Calculated properties

In$_{2}$BiSb (space group P2$_{1}$/m), (100) plane strained biaxially by +1.5% by DFT (r2SCAN) (remark: doubtful: it relaxed to a cell whose proportions differ from the given one's by over 8%) -> mean density of states in a window of roughly ±0.2 eV centred on E$_{F}$ 0.302 states/eV per atom, strain energy E$_{s}$ 1.808 meV atom⁻¹, avg. in-plane stress (+ = tension) 0.520 GPa
BaSrSc$_{4}$O$_{8}$ (space group P$\bar{3}$1m) by DFT-PBEsol -> elastic constant C$_{33}$ 113.8 GPa, elastic constant C$_{44}$ 34.45 GPa, polycrystalline Poisson's ratio ν (Hill average) 0.435
MnCoPtAl (space group F$\bar{4}$3m), (110) plane strained biaxially by +1% by vdW-DF2 -> mean density of states in a window of roughly ±0.2 eV centred on E$_{F}$ 0.207 states/eV per atom, average Fermi velocity 7.787 10⁵ m/s, DOS spin polarization near E$_{F}$ 95.42 %, highest spin magnetic moment among all atomic sites 3.474 μ_B
Ta3Os (space group Pm-3n), +1.5% uniaxial strain along [110], other dimensions held by DFT (LDA) -> mean density of states in a window of roughly ±0.2 eV centred on E$_{F}$ 0.604 states/eV per atom
Al$_{7}$P$_{2}$As$_{3}$Bi$_{2}$ (space group R3m) by MS0 (remark: doubtful: it includes the strain energy of another functional's geometry) -> formation energy -0.4 eV/atom
W$_{3}$MoCu$_{2}$Al$_{10}$ (space group P4/mmm), (001) plane strained biaxially by +0.5% by hybrid DFT (HSE06) (remark: doubtful: the average over energy may be far from the value at the Fermi level itself, and can even change the other way) -> mean density of states in a window of roughly ±0.4 eV centred on E$_{F}$ 0.075 states/eV per atom
Hf$_{2}$S (space group P6$_{3}$/mmc), -1.6% strain applied along the [1$\bar{1}$00] axis by DFT (r2SCAN) -> V/N 19 A^3/atom
CaOF (space group C2/m), (001) plane strained biaxially by +2.4% by DFT-PBEsol (remark: doubtful) -> hole effective mass (harmonic mean over directions) 7.572 mₑ
HfRh$_{5}$ (space group Cmmm) by DFT (r2SCAN) -> mean density of states in a window of roughly ±0.2 eV centred on E$_{F}$ 1.061 states/eV per atom
BiSe$_{2}$ (space group Ibam) by SCAN+rVV10 -> computed bandgap energy 0.0 eV
RhNi$_{2}$Sn (space group P4/mmm) by PET-OMat-S (machine-learned potential) -> polycrystalline shear modulus in the Voigt-Reuss-Hill approximation 68.15 GPa, E$_{Hill}$ 180.7 GPa, elastic constant C$_{11}$ 236.1 GPa, elastic constant C$_{12}$ 166.6 GPa, elastic constant C$_{13}$ 132.0 GPa, elastic constant C$_{33}$ 230.2 GPa
Ru$_{4}$Co$_{2}$PdNi (space group Amm2) by N12 -> mean density of states in a window of roughly ±0.2 eV centred on E$_{F}$ 1.401 states/eV per atom, DOS spin polarization near E$_{F}$ -5.68 %, highest spin magnetic moment among all atomic sites 1.129 μ_B
V$_{2}$CrRh$_{9}$ (space group P4/mmm) by hybrid DFT (HSE06) (remark: doubtful) -> V/N 13 A^3/atom
La$_{3}$Cu$_{2}$Ga$_{4}$ (space group C2/m) by hybrid DFT (HSE06) -> computed bandgap energy 0.0 eV
Ni$_{2}$CuAl (space group P4/mmm) by hybrid DFT (HSE06) -> mean density of states in a window of roughly ±0.2 eV centred on E$_{F}$ 0.176 states/eV per atom, average Fermi velocity 6.428 10⁵ m/s, polycrystalline shear modulus in the Voigt-Reuss-Hill approximation 78.86 GPa, E$_{Hill}$ 205.6 GPa, elastic constant C$_{11}$ 258.0 GPa, elastic constant C$_{12}$ 104.7 GPa
V$_{5}$S$_{8}$ (space group C2/m), (100) plane strained biaxially by +1.5% by DFT-PBEsol -> mean density of states in a window of roughly ±0.4 eV centred on E$_{F}$ 0.708 states/eV per atom, DOS spin polarization near E$_{F}$ 17.97 %, highest spin magnetic moment among all atomic sites 1.406 μ_B, strain energy E$_{s}$ 3.911 meV atom⁻¹, avg. in-plane stress (+ = tension) 2.826 GPa [lab value: unstrained V5S8 (C2/m): ordered moment = 1.5 μB (for V, neutron diffraction)]